- AuMg3Zn2 (Amm2): HSEsol calculated energy gap 0.00 eV
- La2TiTe (R-3m): LDA (remark: not the ground state) calculated energy gap 0.00 eV
- SrCa3S4 (P4/mmm): DD-r2SCANH calculated energy gap 4.18 eV
- YAl3N4 (R3m): PBE0-1/3 calculated energy gap 5.08 eV
- Cs4Rb2OTe2 (C2/m): PBEsol calculated energy gap 1.69 eV
- InSb (I41/amd): vdW-DF-cx calculated energy gap 0.00 eV [experimental value: InSb (sphalerite, F-43m): band gap = 0.18 eV (at Γ)]
- In2GaP3 (Cmc21): LDA calculated energy gap 0.56 eV
- ordered K0.5Na0.5CaBr3 (R3): HSE06 calculated energy gap 5.73 eV
- chalcopyrite ZnSnN2 (I-42d), -0.5% biaxial strain in the (001) plane: HSE06 calculated energy gap 1.23 eV
- CuIn2PSe2 (I-4m2): HSE06 calculated energy gap 0.81 eV
- YAsO3 (R3m): DD-RSH-CAM+SOC calculated energy gap 7.07 eV
- HgZn5Te6 (C222): HSE06 calculated energy gap 1.74 eV
- Ti3FeAl4 (P4/mmm), on the lattice of Mn3FeAl4: HSE06 (remark: doubtful: it relaxed to a cell whose proportions differ from the given one's by over 8%) calculated energy gap 0.00 eV
- BaGe2O5 (C2/c): r2SCAN calculated energy gap 2.91 eV
- ordered Sc3Si0.5Ge0.5C (Fm-3m), +0.8% biaxial strain in the (001) plane: SCAN calculated energy gap 0.00 eV
- ordered AuBr0.5I0.5 (P-421m), +0.5% uniaxial strain along [110]: HSE06+D3(BJ) (remark: doubtful: it relaxed to a cell whose proportions differ from the given one's by over 8%) calculated energy gap 2.67 eV
- Li2CdGeSe4 (I-42m): HSE06 calculated energy gap 2.12 eV [experimental value: Li2CdGeSe4 (Pna21): band gap = 2.5 eV (powder, diffuse reflectance)]
- RbBeP (P-6m2): LDA calculated energy gap 0.83 eV
- ordered Cd0.6Hg0.4Se0.6Te0.4 (Cm): HISS+SOC calculated energy gap 0.68 eV
- CoNi3Fe2 (P2/m): HISS (remark: doubtful: it relaxed to a cell whose proportions differ from the given one's by over 8%) calculated energy gap 0.00 eV
- HgScAu2Si2 (P-6m2), +4.5% biaxial strain in the (0001) plane: PBEsol calculated energy gap 0.00 eV
- ordered PbHf0.5Zr0.5O3 (P1), at 1.5 GPa: r2SCAN calculated energy gap 3.10 eV
- Au5Sn (R32), +1.5% uniaxial strain along [0001], other dimensions held: HSE06 calculated energy gap 0.00 eV [experimental value: unstrained Au5Sn (R32): band gap = 0 eV (a metal, no gap)]
- LiInRuH6 (P312): SCAN calculated energy gap 2.32 eV